Formula	Space group	System	Theory	Remark	Result	experiment
ReSTe	F-43m	-	vdW-DF3-opt1	-	mean atomic volume 21.3 Å^3/atom	volume 21.11 Å³/atom (296 K, diffraction)
WCo<sub>3</sub>Si<sub>4</sub>	R3	-	DFT (LDA)	-	E<sub>f</sub> -0.47 eV/atom	-
emplectite (CuBiS<sub>2</sub>)	-	4.5 GPa	PET-MAD-S 1.6 (machine-learned potential)	-	average κ<sub>L</sub> at room temperature 2.884 W/(m·K); κ<sub>l</sub>,avg (300 K, no isotope scattering) 2.892 W/(m·K)	CuBiS2 (Pnma) at ambient pressure: thermal conductivity 0.5 W/(m K) (300 K)
CsCaScF<sub>6</sub>	P-6	-	DFT (r2SCAN)	-	lowest Γ-point phonon frequency excluding acoustic modes (imaginary reported as negative) 71.79 cm^-1; average high-frequency dielectric constant 2.609; orientationally averaged refractive index in the long-wavelength limit 1.615; linear birefringence (e-ray index minus o-ray index) 0.066	-
Hf<sub>3</sub>PtCu<sub>2</sub>	P4/mmm	-	vdW-DF-cx	-	density of states within about 0.2 eV of the Fermi energy 0.913 states/eV per atom	-
NaBiS2	R-3m	on the lattice of NaDyS2	hybrid DFT (HSE06)	-	computed energy band gap 2.18 eV	NaBiS2 (alloy, Fm-3m): band gap 1.4 eV (nanostructure, optical absorption)
In<sub>2</sub>Ga<sub>4</sub>PBi<sub>5</sub>	P3m1	-	DFT-PBEsol	-	lowest Γ-point phonon frequency excluding acoustic modes (imaginary reported as negative) 18.04 cm^-1	-
InGaNSb	Pmn2<sub>1</sub>	-	DFT (r2SCAN)	-	lowest Γ-point phonon frequency excluding acoustic modes (imaginary reported as negative) 48.30 cm^-1	-
Ba3Sc4O9	R-3m	on the lattice of Ba3Lu4O9	hybrid DFT (HSE06)	-	computed E<sub>g</sub> (direct) 4.775 eV	-
Nb3Se2Te4	P3m1	at 4 GPa	r²SCAN+rVV10+SOC	-	mean atomic volume 24.0 Å^3/atom	-
Mg<sub>3</sub>BeN<sub>2</sub>O	P4/mmm	-	PET-OMAD-S (machine-learned potential)	without LO-TO splitting	ω<sub>max</sub>(Γ) 1259 cm^-1	-
Ru<sub>2</sub>Ir<sub>2</sub>Co	Immm	-	DFT-PBEsol	-	longitudinal wave speed c<sub>L</sub> in a polycrystal 6.136 km s⁻¹; v<sub>t</sub> (polycrystal) 3.571 km s⁻¹; θ<sub>D</sub> from the mean sound velocity 501.0 K	-
BeLiVO<sub>4</sub>	I-4	-	r²SCAN-L	doubtful	m<sub>h</sub>* (harmonic average over directions) 5.392 mₑ	-
AuCu<sub>4</sub>	I4/m	-	hybrid DFT (HSE06)	-	mean atomic volume 13.2 Å^3/atom	-
HfZrNbN<sub>2</sub>	R3m	-	DFT (LDA)	-	E<sub>f</sub> -1.68 eV/atom	-
LaBi<sub>2</sub>O<sub>4</sub>Br	P4/mmm	-	DFT (LDA)	-	E<sub>f</sub> -2.32 eV/atom	-
Na<sub>2</sub>GeMoN<sub>4</sub>	I-4	-	PET-OMat-S+D3(BJ) (machine-learned potential)	without LO-TO splitting	ω<sub>max</sub>(Γ) 941 cm^-1	-
primitive mixed CuAu Cu<sub>2</sub>ZnSnSe<sub>4</sub>	-	-	hybrid DFT (HSE06)	-	E<sub>f</sub> -0.52 eV/atom	Cu2ZnSnSe4 (I-4): formation enthalpy -392 kJ/mol (calorimetry of direct synthesis from the elements)
ScAgSSe	Cm	-3% (010) biaxial strain, out-of-plane dimension fixed	DFT (LDA)	-	computed E<sub>g</sub> (direct) 1.156 eV	-
zinc-blende AlAs	F-43m	-1.5% biaxial strain in the (001) plane	DFT-PBEsol	-	lowest Γ-point phonon frequency excluding acoustic modes (imaginary reported as negative) 358.1 cm^-1; average κ<sub>L</sub> at room temperature 72.67 W/(m·K); lattice thermal conductivity κ<sub>⊥</sub> (normal to c) at room temperature 71.34 W/(m·K); κ<sub>L</sub> along the c axis at room temperature 75.32 W/(m·K); κ<sub>l</sub>,avg (300 K, no isotope scattering) 72.67 W/(m·K)	unstrained AlAs (F-43m): thermal conductivity 84 W/(m K) (bulk, approximate value); unstrained AlAs (zincblende, F-43m): thermal conductivity 0.8 W/(cm K)
rock salt InSb	Fm-3m	-	DFT-PBEsol	-	density of states within about 0.4 eV of the Fermi energy 0.577 states/eV per atom	-
LaSc<sub>2</sub>Br<sub>3</sub>At<sub>6</sub>	Cm	-	HSE06+D3(BJ)	without LO-TO splitting	ω<sub>max</sub>(Γ) 247 cm^-1	-
ZnCd3Te4	P3m1	-	DD-RSH-CAM+SOC	-	computed E<sub>g</sub> (direct) 1.585 eV	-
Y<sub>2</sub>ScInN<sub>4</sub>	P4/mmm	(001)-plane biaxial strain: -1.5%	r²SCAN+D3(BJ)	-	mean atomic volume 13.0 Å^3/atom	-
RhCuTe<sub>4</sub>	P2/m	2 GPa	r²SCAN+SOC	-	density of states within about 0.2 eV of the Fermi energy 0.362 states/eV per atom	-
BaGaSiF	P4/nmm	-	DFT-PBEsol	-	lowest Γ-point phonon frequency excluding acoustic modes (imaginary reported as negative) 62.12 cm^-1	-
Ca<sub>4</sub>ZnO<sub>5</sub>	I4	shear strain of +1.8% between the [001] and [110] directions	DFT-PBEsol	-	total energy per atom referenced to zero strain 0.920 meV/atom; shear stress 1.277 GPa	-
MgHg<sub>3</sub>SeTe<sub>3</sub>	R3m	(0001)-plane biaxial strain: +0.8%	DFT (r2SCAN)	-	mean atomic volume 33.9 Å^3/atom	-
PdIn	Pm-3m	+2% (111) biaxial strain, out-of-plane dimension fixed	r²SCAN+rVV10	-	density of states within about 0.2 eV of the Fermi energy 0.332 states/eV per atom; mean carrier speed at the Fermi energy 10.62 10⁵ m/s; total energy per atom referenced to zero strain 12.25 meV/atom; mean in-plane stress (negative in compression) 5.551 GPa	-
NbRhCo<sub>2</sub>	P4/mmm	-	PET-OMAD-S (machine-learned potential)	-	G<sub>VRH</sub> 136.5 GPa; isotropic Young's modulus in the Voigt–Reuss–Hill (VRH) scheme 341.2 GPa; C<sub>11</sub> 363.6 GPa; C<sub>12</sub> 189.2 GPa; C<sub>13</sub> 149.5 GPa; C<sub>33</sub> 346.5 GPa	-
HgZn<sub>2</sub>Te<sub>3</sub>	P3m1	-	hybrid DFT (HSE06)	-	mean atomic volume 31.1 Å^3/atom	-
CrPt<sub>5</sub>	P-62m	-	SevenNet-l3i5 (machine-learned potential)	not the ground state	G<sub>VRH</sub> 53.48 GPa; isotropic Young's modulus in the Voigt–Reuss–Hill (VRH) scheme 147.9 GPa; C<sub>11</sub> 296.8 GPa; C<sub>12</sub> 190.4 GPa; C<sub>13</sub> 157.7 GPa; C<sub>33</sub> 287.6 GPa	-